Calculated properties

Crystal, Space group, Case, Functional, Remark, K_0 [GPa], lab value
WMoAl₁₀, "P312, no. 149", -, EAM (force field), -, 69, -
SnGe, "P6₃/mmc, no. 194", -, GFN1-xTB (tight binding), doubtful: it relaxed to a cell whose proportions differ from the given one's by over 8%, 99, -
CsCl-type MgPd, Pm-3m, -, LDA, -, 114, -
zinc metastannate, "R3m, no. 160", -, MACE-MPA-0+D3(BJ) (machine-learned potential), -, 163, -
Pt3Sn, Pm-3m, on the lattice of Ti3Sn, PBE, -, 128, -
MgCd₂PAs, "P3m1, no. 156", -, PBEsol, -, 64, -
HgZn₄S₅, "R3m, no. 160", -, Stillinger-Weber (force field), -, 80, -
Hf₂MoN₃, "P-3m1, no. 164", -, PET-OMAD-S (machine-learned potential), -, 272, -
Pd, Fm-3m, -, GFN1-xTB (tight binding), -, 150, bulk modulus = 181 GPa
Cu2In2SnSb, P-4m2, -, MACE-MPA-0 (machine-learned potential), -, 55, -
PbSnGe₂, "R3m, no. 160", -, SevenNet-l3i5 (machine-learned potential), -, 48, -
Cu₂Nb₃S₆Te, "Amm2, no. 38", -, PET-OMAD-S (machine-learned potential), -, 85, -
cubic hafnium oxide, "Fm-3m, no. 225", -, SevenNet-l3i5+D3(BJ) (machine-learned potential), -, 259, "HfO2 (PbCl2 type, Pnma): bulk modulus = 340 GPa"
NaCl-type mercury sulfide, -, -, PET-OMat-S (machine-learned potential), -, 60, "HgS (cinnabar): bulk modulus = 19.4 GPa (isothermal, powder XRD)"
MgZnS₂, "R3m, no. 160", -, PBEsol, -, 67, -
zirconium monogermanide, "Fm-3m, no. 225", -, PBE, -, 110, -
Cd6SSe5, R3, -, Stillinger-Weber (force field), -, 55, -
PtPdNi₂, "P4mm, no. 99", -, PET-OMat-S (machine-learned potential), -, 199, -
BaPbZr₂O₆, "Pmm2, no. 25", -, PBEsol, -, 145, -
SnSi₅C₄Ge₂, "P3m1, no. 156", -, PET-OMat-S (machine-learned potential), -, 120, -
Ru, Fm-3m, -, PBE, -, 304, "Ru (P63/mmc): bulk modulus = 320.8 GPa (298 K, isothermal)"
Zn₂Al₂O₅, "P6₃/mmc, no. 194", -, SevenNet-0 (machine-learned potential), -, 167, -
TaN, P-6m2, on the lattice of WN, PBE, -, 424, "TaN (P-6m2): bulk modulus = 351 GPa (powder, in situ high-pressure X-ray diffraction)"
SiGe, "P6₃/mmc, no. 194", -, LDA, -, 84, -
V₆SiAs, "Pm-3, no. 200", -, PET-OMAD-S (machine-learned potential), -, 186, -
Pt₂GeSi, "P2₁/m, no. 11", -, MACE-MPA-0 (machine-learned potential), -, 171, -
InB₅N₃As₃, "Cm, no. 8", -, PET-OMAD-S (machine-learned potential), -, 135, -
rocksalt gallium arsenide, -, -, MACE-MPA-0 (machine-learned potential), -, 74, "GaAs (F-43m): bulk modulus = 75.5 GPa (300 K, adiabatic)"
SnSiO₄, "P2₁, no. 4", -, rigid-ion Morse (force field), doubtful: it relaxed to a cell whose proportions differ from the given one's by over 8%, 23, -
lead zirconate, "Pm-3m, no. 221", keeping the PbTiO₃ lattice, optB88-vdW, -, 315, unstrained PbZrO3 (Pbam): bulk modulus = 102 GPa
ScBSe₃, "I-4m2, no. 119", -, PET-MAD-S 1.6 (machine-learned potential), -, 79, -
Zr₃Si₃N₈, "P-6, no. 174", -, PBEsol, -, 125, -